gallium scandium aluminum oxide (Ga2ScAlO6) (C2/m, monoclinic)
functional: vdW-DF2
hole conductivity effective mass (directional harmonic mean): 1.185 mₑ

CdNa2GeS4 (I-42m, tetragonal)
functional: r²SCAN
hole conductivity effective mass (directional harmonic mean): 1.459 mₑ

Sr2SeI2 (R-3m, rhombohedral)
functional: LDA
hole conductivity effective mass (directional harmonic mean): 0.497 mₑ
G_VRH: 12.99 GPa
VRH Young's modulus: 33.10 GPa
second-order elastic constant C11: 47.70 GPa
second-order elastic constant C12: 14.07 GPa

1T-tin(IV) sulfide, +1.2% [1-100]/[11-20] shear strain
functional: rev-vdW-DF2
hole conductivity effective mass (directional harmonic mean): 0.796 mₑ
energy difference ΔE with respect to the unstrained lattice: 0.457 meV per atom
tangential stress: 0.534 GPa

magnesium zirconium titanium oxide (Mg2ZrTiO6) (R3, rhombohedral)
functional: r²SCAN
remark: doubtful
hole conductivity effective mass (directional harmonic mean): 2.158 mₑ

barium zinc oxide (Ba2ZnO3) (Immm, orthorhombic), +2% uniaxial strain parallel to [100]
functional: PBEsol+D3(BJ)
hole conductivity effective mass (directional harmonic mean): 1.405 mₑ
energy difference ΔE with respect to the unstrained lattice: 2.132 meV per atom
uniaxial stress σ (positive in tension): 2.006 GPa

Mo2S2SeTe (P3m1, trigonal)
functional: r2SCAN+rVV10
hole conductivity effective mass (directional harmonic mean): 1.019 mₑ

C5H5Cl3Ti (P21/m, monoclinic), at 0.5 GPa
functional: HSE06+D3(BJ)
remark: doubtful
hole conductivity effective mass (directional harmonic mean): 3.667 mₑ

Hf3Si2GeN8 (Cm, monoclinic), at 10 GPa
functional: r²SCAN
remark: doubtful
hole conductivity effective mass (directional harmonic mean): 0.752 mₑ

Tl2SnCl6 (Fm-3m)
functional: mBJ
hole conductivity effective mass (directional harmonic mean): 1.293 mₑ

C18H4Br4N4S4 (P-1)
functional: HSE06+D3(BJ)
remark: doubtful
hole conductivity effective mass (directional harmonic mean): 1.663 mₑ

α-oxygen (O), -4.5% biaxial strain parallel to (100)
functional: LDA
remark: doubtful
hole conductivity effective mass (directional harmonic mean): 4.185 mₑ

1T-hafnium disulphide (P-3m1, trigonal)
functional: vdW-DF-C09
hole conductivity effective mass (directional harmonic mean): 0.625 mₑ

Al4CdP4S (R3m, rhombohedral)
functional: r²SCAN
hole conductivity effective mass (directional harmonic mean): 0.438 mₑ

C6H2Cl2O4 (P21/c, monoclinic), at 1.5 GPa
functional: PBEsol+D3(BJ)
hole conductivity effective mass (directional harmonic mean): 1.858 mₑ

monoclinic benzene (C6H6) (P21/c)
functional: LDA
remark: doubtful
hole conductivity effective mass (directional harmonic mean): 2.208 mₑ

Ge3Bi2Te6 (R-3m, rhombohedral), +1.8% [1-100]/[0001] shear strain
functional: LDA
hole conductivity effective mass (directional harmonic mean): 0.044 mₑ
energy difference ΔE with respect to the unstrained lattice: 1.276 meV per atom
tangential stress: 0.744 GPa

W3Se3S2Te (Cm)
functional: vdW-DF3-opt1
hole conductivity effective mass (directional harmonic mean): 0.908 mₑ

CsYHgSe3 (Cmcm), -0.75% uniaxial strain along [010]
functional: r²SCAN
hole conductivity effective mass (directional harmonic mean): 0.493 mₑ
energy difference ΔE with respect to the unstrained lattice: 0.200 meV per atom
uniaxial stress σ (positive in tension): -0.221 GPa

silver zinc fluoride (Ag3Zn2F7) (I4/mmm, tetragonal)
functional: revTPSS
hole conductivity effective mass (directional harmonic mean): 4.071 mₑ

Pb3MgS2SeTe (I4mm, tetragonal)
functional: GGA-PBEsol
hole conductivity effective mass (directional harmonic mean): 0.193 mₑ

Li3NbO4 (I-42m), on the lattice of Li3VO4
functional: GGA-PBEsol
remark: doubtful
hole conductivity effective mass (directional harmonic mean): 2.550 mₑ

NaLa2TlSe4 (P2/m)
functional: GGA-PBEsol
hole conductivity effective mass (directional harmonic mean): 0.333 mₑ

C8H10N2 (P21/c, monoclinic), at 4 GPa
functional: r2SCAN+D3(BJ)
hole conductivity effective mass (directional harmonic mean): 1.319 mₑ

FeSi2 (Cmce)
functional: GGA-PBEsol
remark: doubtful
hole conductivity effective mass (directional harmonic mean): 0.250 mₑ
experimental value: hole mass 0.9 m_e (multi-band fit to Udono's measured conductivity)

Zn2Ba4PNAs2 (Pm, monoclinic)
functional: BLYP+D3(BJ)
hole conductivity effective mass (directional harmonic mean): 0.262 mₑ

Pb3Ge5Se2Te6 (Cm, monoclinic), uniaxial strain ∥ [100]: +1%, transverse dimensions constant
functional: GGA-PBEsol
remark: doubtful: the gap is so narrow that the bands may be inverted
hole conductivity effective mass (directional harmonic mean): 0.122 mₑ

GaAlCu2SSe3 (P1, triclinic)
functional: r²SCAN
hole conductivity effective mass (directional harmonic mean): 0.413 mₑ

C24H16 (P21, monoclinic), at 8 GPa
functional: rVV10
remark: doubtful: the gap is so narrow that the bands may be inverted
hole conductivity effective mass (directional harmonic mean): 1.002 mₑ

HfScNO2 (I212121, orthorhombic), +2% (001) biaxial strain, out-of-plane dimension fixed
functional: GGA-PBEsol
hole conductivity effective mass (directional harmonic mean): 0.971 mₑ
energy difference ΔE with respect to the unstrained lattice: 14.55 meV per atom
average in-plane stress (σxx + σyy)/2 (tensile > 0): 9.638 GPa

C14H8S6 (P21/c, monoclinic)
functional: mBEEF
hole conductivity effective mass (directional harmonic mean): 2.379 mₑ

RTP (TiRbPO5), at 10 GPa
functional: GGA-PBEsol
hole conductivity effective mass (directional harmonic mean): 1.686 mₑ